First-principles data

Formula, Space group, System, lab value, Theory, Remark, Magnetization M [μB per atom]
MnO2, I4/m, -, -, GGA-PBEsol, not the ground state, 1.00
B2 MnPd, Pm-3m, +2.4% biaxial strain in the (001) plane, -, HSE06, not the ground state, 2.37
pyrochlore Y2V2O7, -, under an applied pressure of 4.5 GPa, -, r²SCAN, -, 0.18
ordered SnVS0.5Se3.5, #156, -, -, HSE06+D3(BJ), -, 0.22
Sn2MnTe2F2, #115, -, -, HSEsol, -, 0.00
Sr2MnWO6, #14, +1.6% (100) biaxial strain, -, r²SCAN, not the ground state, 0.50
FeCo2Pt5, #38, -, -, r²SCAN, -, 1.18
HfMnCoPt, #47, -1% (001) biaxial strain, -, r²SCAN, -, 1.00
Ti2Cu4Ni2B, #139, in the unit cell of Ti2Rh4Ni2B, -, LDA, -, 0.13
UCu2Si2, #129, +2% (100) biaxial strain, "UCu2Si2 (I4/mmm): net moment = 0.35 μB/atom (at 2 K, by magnetisation measurements, on a single crystal)", GGA-PBEsol, -, 0.45
FeNi9Zn2, #123, -, -, GGA-PBEsol, -, 0.51
LaMnAl6, #123, ferromagnetic (100) planes stacked antiferromagnetically, -, r2SCAN+rVV10, -, 0.00
Co2Ge (dicobalt germanide), #62, -, -, r²SCAN, -, 0.54
MnAlPb, P4/nmm, on the lattice of MnAlGe, -, GGA-PBEsol, -, 0.54
BiCoO3 (bismuth cobaltate), #160, -, -, optB88-vdW, -, 0.29
TaOsAgO6, #149, "+2% (0001) biaxial strain, out-of-plane dimension fixed", -, GGA-PBEsol, -, 0.20
Mn4GaC2As, #187, -, -, SCAN, -, 1.13
Pt4Ni3, #146, ferromagnetic (0001) planes stacked antiferromagnetically, -, HSE06, -, 0.00
FeCo2PtN, #123, +1% (001) biaxial strain, -, GGA-PBEsol, -, 1.19
CePd2Zn3, #191, in the unit cell of CeFe2Zn3, -, LDA, -, 0.00
FePdB2, #74, -, -, r2SCAN+rVV10, -, 0.27
MoVPt2Te8, #3, -, -, rev-vdW-DF2, -, 0.04
LaErCu2Si2, P-3m1, -, -, HISS, -, 0.51
CsCoCl3, P63/mmc, "+2.25% biaxial strain in the (0001) plane, other dimensions held", -, HSE03, -, 0.60